{"compound": "PbCdS2", "space_group": "P-6m2", "method": "rev-vdW-DF2", "average volume per atom [A^3/atom]": 31.4}
{"compound": "Sr2VRuO6", "space_group": "P-1", "method": "PBE+U", "average volume per atom [A^3/atom]": 12.2}
{"compound": "InSb", "space_group": "Immm", "method": "DFT-LDA", "average volume per atom [A^3/atom]": 26.2, "experiment": "InSb (F-43m): volume = 33.98 Å³/atom (diffraction)"}
{"compound": "B1 lutetium nitride", "system": "under biaxial strain of +0.8% in the (001) plane", "method": "PET-OMat-S (machine-learned potential)", "average volume per atom [A^3/atom]": 13.6, "experiment": "unstrained LuN (Fm-3m): volume = 13.53 Å³/atom (diffraction)"}
{"compound": "Cu2O", "space_group": "Pn-3m", "method": "rigid-ion Morse (force field)", "average volume per atom [A^3/atom]": 13.0, "experiment": "volume = 12.97 Å³/atom (diffraction)"}
{"compound": "LaRu3Si2", "space_group": "P6/mmm", "method": "GGA-PBEsol", "average volume per atom [A^3/atom]": 16.3, "experiment": "LaRu3Si2 (P63/m): volume = 16.55 Å³/atom (diffraction)"}
{"compound": "PtNiAl3", "space_group": "P3m1", "method": "MACE-MPA-0 (machine-learned potential)", "average volume per atom [A^3/atom]": 15.1}
{"compound": "Zr2Ti2CoPt", "space_group": "C2/m", "system": "under biaxial strain of +2% in the (100) plane", "method": "PET-OMat-S (machine-learned potential)", "average volume per atom [A^3/atom]": 17.5}
{"compound": "NaLiTa2Se6", "space_group": "Cmmm", "method": "MACE-MPA-0 (machine-learned potential)", "average volume per atom [A^3/atom]": 24.0}
{"compound": "CuSbOSe", "space_group": "R3m", "system": "at 8 gigapascals", "method": "PBE+D4", "average volume per atom [A^3/atom]": 17.1}
{"compound": "PdAu", "space_group": "R-3m", "system": "under biaxial strain of +1.6% in the (0001) plane", "method": "PET-MAD-S 1.6 (machine-learned potential)", "average volume per atom [A^3/atom]": 16.5}
{"compound": "Sr2TiFeO6", "space_group": "Fm-3m", "method": "GGA-PBEsol", "average volume per atom [A^3/atom]": 11.1}
{"compound": "TaNbN2", "space_group": "P3m1", "method": "PET-MAD-S 1.6 (machine-learned potential)", "average volume per atom [A^3/atom]": 13.0}
{"compound": "In2CS", "space_group": "P3m1", "method": "r2SCAN+D3(BJ)", "average volume per atom [A^3/atom]": 20.7}
{"compound": "TiMo2", "space_group": "Fmmm", "method": "GGA-PBE", "average volume per atom [A^3/atom]": 16.0}
{"compound": "TiPtSi2", "space_group": "Pmma", "method": "PET-OMat-S (machine-learned potential)", "remark": "doubtful: it relaxed to a cell whose proportions differ from the given one's by over 8%", "average volume per atom [A^3/atom]": 14.3}
{"compound": "GeSiO4", "space_group": "C2221", "system": "+2% biaxial strain in the (001) plane", "method": "revPBE+D3", "average volume per atom [A^3/atom]": 13.6}
{"compound": "InGaPSb", "space_group": "P3m1", "method": "GGA-PBEsol", "average volume per atom [A^3/atom]": 26.8}
{"compound": "Hg4S3Se", "space_group": "P3m1", "method": "GGA-PBE", "average volume per atom [A^3/atom]": 28.0}
{"compound": "ScGe2SbTe5", "space_group": "P3m1", "method": "rev-vdW-DF2", "average volume per atom [A^3/atom]": 29.1}
{"compound": "Ti5Nb", "space_group": "Pmm2", "method": "PET-OMAD-S (machine-learned potential)", "average volume per atom [A^3/atom]": 16.7}
{"compound": "Fe2Pt3Ni3", "space_group": "C2/m", "method": "MACE-MPA-0 (machine-learned potential)", "average volume per atom [A^3/atom]": 13.3}
{"compound": "PdSe", "space_group": "P42/m", "method": "GGA-PBEsol", "average volume per atom [A^3/atom]": 19.5, "experiment": "PdSe (P42/mbc): volume = 19.50 Å³/atom (153 K, diffraction)"}
{"compound": "Hf2ZrTiN4", "space_group": "R3m", "system": "+0.5% [11-20] uniaxial strain", "method": "GGA-PBEsol", "average volume per atom [A^3/atom]": 11.0}